Simulation summary

Compound; Space group; System; Theory; Result; expt.
LaNiO3; C2/c; -; DFT-PBEsol; "lattice constant a 9.166 Å; lattice constant b 5.435 Å; lattice constant c 5.335 Å; density 7.463 g/cm³; mean distance to the nearest neighbour 2.016 Å; β of the conventional cell 124.7 °"; LaNiO3 (perovskite, R-3c): density = 7.212 g/cm³ (from unit-cell volume)
KFeCl4; P21/c; -; DFT-HSE06; "lattice constant a 7.373 Å; lattice constant b 10.28 Å; lattice constant c 12.41 Å; density 2.080 g/cm³; mean distance to the nearest neighbour 2.389 Å; β of the conventional cell 126.5 °"; -
Ti2MoC2Si; P-6m2; nitrogen at the carbon position (next to 3 Mo and 3 Ti), substitution level 1/16; DFT-r2SCAN; "lattice constant a 3.071 Å; lattice constant c 17.43 Å; mean distance from the doped site to its 6 nearest neighbours 2.165 Å; change in volume per atom -0.174 %"; -
scheelite-type LiBiF4; -; -; DFT-HSE06; "lattice constant a 5.288 Å; lattice constant c 11.25 Å"; a = 5.264, c = 11.26 Å (scheelite)
antiferrodistortive SrTiO3; -; scandium at the titanium position, substitution level 1/8; DFT-r2SCAN; "lattice constant a 5.563 Å; lattice constant c 7.889 Å; mean distance from the doped site to its 6 nearest neighbours 2.058 Å; change in volume per atom 1.934 %"; -
Cd5S2Se2Te; Cm; -; DFT-r2SCAN; "lattice constant a 22.51 Å; lattice constant b 4.324 Å; lattice constant c 6.085 Å"; -
Y2CI2; R-3m; silicon at the carbon position, substitution level 1/7; r2SCAN+D3(BJ); "lattice constant a 3.906 Å; lattice constant c 31.46 Å; mean distance from the doped site to its 6 nearest neighbours 2.791 Å; change in volume per atom 2.782 %"; -
Fe3Ni; Pm-3n; Pt substituting for Ni, 12.5% Pt; DFT-r2SCAN; "lattice constant a 4.560 Å; mean distance from the doped site to its 12 nearest neighbours 2.602 Å; change in volume per atom 1.637 %"; -
Sb2SSe2; R3m; arsenic at the sulfur position, substitution level 1/7; r2SCAN+D3(BJ); "lattice constant a 3.976 Å; mean distance from the doped site to its 3 nearest neighbours 2.749 Å; change in volume per atom -0.039 %"; -
epsilon-Fe5Al8; -; hafnium at the aluminum position (12-fold site), substitution level 1/16; DFT-r2SCAN; "lattice constant a 8.861 Å; mean distance from the doped site to its 12 nearest neighbours 2.740 Å; change in volume per atom 3.233 %"; -
monoclinic MoTe2; -; -; r2SCAN+D3(BJ); "lattice constant a 6.323 Å; lattice constant b 3.494 Å; lattice constant c 13.98 Å; density 7.560 g/cm³; mean distance to the nearest neighbour 2.733 Å; β of the conventional cell 92.96 °"; a = 6.328, b = 3.475, c = 13.861 Å (1T' monoclinic, single crystal, synchrotron XRD, on the paper's own axes), density = 7.67 g/cm³ (β, monoclinic)
half-Heusler TiPtGe; F-43m; Pb substituting for Ge, 1 in 8; DFT-r2SCAN; "lattice constant a 5.992 Å; mean distance from the doped site to its 4 nearest neighbours 2.687 Å; change in volume per atom 2.284 %"; -
LiW31; Fm-3m; -; DFT-r2SCAN; lattice constant a 12.65 Å; -
delafossite CuInO2; R-3m; yttrium at the indium position, substitution level 1/7; DFT-PBEsol; "lattice constant a 3.339 Å; lattice constant c 17.22 Å; mean distance from the doped site to its 6 nearest neighbours 2.258 Å; change in volume per atom 1.601 %"; -
Hf2TiVO8; Pmmm; Sb substituting for Hf (site 1 of 2), 1 in 6; DFT-PBEsol; "lattice constant a 3.096 Å; lattice constant b 6.583 Å; lattice constant c 6.607 Å; mean distance from the doped site to its 6 nearest neighbours 2.010 Å; change in volume per atom -0.195 %"; -
alpha-As2Te3; C2/m; molybdenum at the arsenic position (6-fold site), x_Mo = 8.33%; r2SCAN+rVV10; "lattice constant a 14.56 Å; lattice constant b 4.029 Å; lattice constant c 10.01 Å; mean distance from the doped site to its 6 nearest neighbours 2.807 Å; change in volume per atom -0.141 %"; -